triclinic CuO4W
functional: rVV10
volume: 11.6 Å³ per atom
lab value: volume = 11.10 Å³/atom (diffraction)

chalcopyrite AgInS2
functional: DFT (PBE)
volume: 25.2 Å³ per atom
lab value: volume = 24.16 Å³/atom (diffraction)

MoO7SeZn2 in P21, No. 4
functional: r2SCANh
volume: 13.8 Å³ per atom
lab value: volume = 13.87 Å³/atom (293 K, diffraction)

LiAlSi2O6 in C2/c
functional: MS2
volume: 9.7 Å³ per atom
lab value: volume = 9.73 Å³/atom (297 K, diffraction)

Zr5Ge3 in P63/mcm
functional: PET-OMATPES (a learned potential that was trained on r2SCAN), at its own relaxed structure and not DFT's
volume: 19.8 Å³ per atom

PS4Tl3 in Pnma, No. 62
functional: RPBE
remark: it relaxed far from the starting structure
volume: 36.6 Å³ per atom
lab value: volume = 26.53 Å³/atom (diffraction)

Cs3I9Sb2 in P-3m1, No. 164
functional: HSE06 hybrid DFT
volume: 48.5 Å³ per atom
lab value: volume = 46.04 Å³/atom (diffraction)

σ-AlTa2 in P42/mnm, No. 136
functional: HSE06+D3
volume: 16.3 Å³ per atom

CsCl-type HoRh
functional: PBE0
volume: 19.4 Å³ per atom
lab value: volume = 19.44 Å³/atom (diffraction)

zircon-type O4PSc in I41/amd, No. 141
functional: r2SCAN+rVV10
volume: 10.4 Å³ per atom
lab value: volume = 10.50 Å³/atom (diffraction)

dimorphite (As4S3)
functional: MS2
volume: 29.7 Å³ per atom
lab value: volume = 26.08 Å³/atom (diffraction)

cubic Mg2Sn
functional: BLYP
volume: 27.2 Å³ per atom
lab value: volume = 25.73 Å³/atom (diffraction)

GeLi2Zn in F-43m, No. 216
functional: rev-vdW-DF2
volume: 14.4 Å³ per atom
lab value: volume = 14.28 Å³/atom (diffraction)

Ti2Ga in P63/mmc
functional: DFT (PBEsol)
volume: 15.6 Å³ per atom
lab value: volume = 16.15 Å³/atom (diffraction)

marcasite-type FeSe2
functional: r2SCAN meta-GGA
volume: 16.4 Å³ per atom
lab value: volume = 16.48 Å³/atom (50 K, diffraction)

In2Te3 in Imm2, No. 44
functional: vdW-DF3-opt2
volume: 35.9 Å³ per atom
lab value: In2Te3 (F-43m): volume = 35.18 Å³/atom (diffraction)